Simulation summary

Task: estimate the LDA result for Fe2Co (space group P-3m1) (biaxial ε_∥ = +1.5%, (0001) plane).
Answer: net magnetic moment μ 2.3 μ_B/atom

Q: What does r2SCAN give for VPt3 (space group Fmmm)?
A: The net magnetic moment μ is 0.3 μ_B/atom.
When VPt3 (Pm-3m) is measured, the saturation moment per atom is 0.025 μB (4.2 K, high-field magnetization to 150 kOe).

Q: What does LDA give for AuFe2Zn (space group P4/mmm)?
A: The net magnetic moment μ is 1.3 μ_B/atom.

Task: estimate the BEEF-vdW result for V3ZrS5Te3 (space group P3m1).
Answer: net magnetic moment μ 0.3 μ_B/atom

Q: What does HSE06 give for Li2ScMnSe4 (space group P2/m)?
A: The net magnetic moment μ is 0.5 μ_B/atom.

Q: What does r2SCAN give for Li3RhO4 (space group Cmmm) (biaxial ε_∥ = +1%, (010) plane)?
A: The net magnetic moment μ is 0.0 μ_B/atom.

Task: estimate the LDA result for Co3NiRu4 (space group Im-3m).
Answer: net magnetic moment μ 0.5 μ_B/atom

Task: estimate the PBEsol result for TiCo2Ni (space group P4/mmm).
Answer: net magnetic moment μ 0.4 μ_B/atom

Task: estimate the WC result for Sr2RuTlO6 (space group Fm-3m) (remark: not the ground state).
Answer: net magnetic moment μ 0.3 μ_B/atom

Task: estimate the r2SCAN result for MnFe2Ni3 (space group P2/m) (remark: doubtful: it relaxed to a cell whose proportions differ from the given one's by over 8%).
Answer: net magnetic moment μ 2.0 μ_B/atom

Q: What does optB86b-vdW give for hexagonal Co3N?
A: The net magnetic moment μ is 0.6 μ_B/atom.

Task: estimate the HISS result for D019 Fe3Ga (space group P63/mmc).
Answer: net magnetic moment μ 2.2 μ_B/atom

Q: What does LDA give for HfTi2Cu3 (space group P-3m1)?
A: The net magnetic moment μ is 0.3 μ_B/atom.

Task: estimate the OFR2 result for TaMoS3Te (space group P3m1) (biaxial ε_∥ = -2%, (0001) plane).
Answer: net magnetic moment μ 0.1 μ_B/atom

Q: What does r2SCAN+rVV10 give for K4CuP2S8 (space group P-1)?
A: The net magnetic moment μ is 0.1 μ_B/atom.

Q: What does PBEsol+SOC give for Cu2Sb-type MnAlGe (P = 20 GPa)?
A: The net magnetic moment μ is 0.6 μ_B/atom.
Experimentally, MnAlGe (Cu2Sb type, P4/nmm) at ambient pressure has a saturation moment per atom of 0.567 μB.